DFT results

KCuTe (P63/mmc) / r²SCAN+rVV10 / cell volume per atom: 27.9 Å3/atom; vs lab value: volume 28.57 Å³/atom (diffraction)
AgCuSc₂S₄ (P3m1) / HSEsol / formation energy per atom: -1.48 eV atom⁻¹
Te₂Cl (Pnma) / r²SCAN+rVV10, Reuss's bound at 300 K / r2SCAN-calculated K_Reuss at 300 K: 17.5 GPa
AgSbS₂ (Cc) / r2SCAN / formation energy per atom: -0.21 eV atom⁻¹; vs lab value: AgSbS2 (phase not stated): formation enthalpy -103 kJ/mol (298 K, EMF)
Tl2PdI2Cl4 (I4/mmm) / r²SCAN+rVV10 / theoretical density: 5.76 g/cc / ΔE vs. competing phases: 22 meV/atom / atomisation energy per atom: 2.71 eV atom⁻¹
ZnBe₂N₂ (P3̄m1) / r2SCAN / theoretical density: 4.83 g/cc / ΔE vs. competing phases: 89 meV/atom / atomisation energy per atom: 4.46 eV atom⁻¹
Cs₂RbSrBr₅ (P2₁) / r2SCAN / cell volume per atom: 39.8 Å3/atom
NaLuW2O8 (C2/c) / r2SCAN / total magnetic moment per atom: 0.00 μB per atom
Co2S3 (R3) / r2SCAN / theoretical density: 4.37 g/cc / atomisation energy per atom: 4.03 eV atom⁻¹ / electronic DOS g(EF): 0.37 per eV per atom; vs lab value: Co2S3 (phase not stated): density 4.8 g/cm³
Sr₂FeTaO₆ (I4/m) / r²SCAN+U / computed direct gap Eg^dir: 2.75 eV; vs lab value: Sr2FeTaO6 (alloy, Pnma): band gap 2.08 eV (nanostructure, diffuse reflectance)
Mg2SnS4 (Pnma) / r²SCANh / formation energy per atom: -1.18 eV atom⁻¹
CdI2-type FeBr₂ / r²SCAN+rVV10 / magnetisation μ0M: 0.00 T; vs lab value: saturation moment per atom 1.416 μB (in a saturating field, 4.2 K, magnetization above the metamagnetic transition at 3.15 T)
Sm₇Cd₆Si₂ (Cmmm) / r2SCAN / formation energy per atom: -0.48 eV atom⁻¹
Cr₃IrO₇F (Amm2) / r2SCAN / total magnetic moment per atom: 0.50 μB per atom
Cs₃Bi (Fm3̄m) / r²SCAN+rVV10 / cell volume per atom: 49.0 Å3/atom
ZrTa₅B₄C₄ (R3̄m) / r2SCAN / cell volume per atom: 10.5 Å3/atom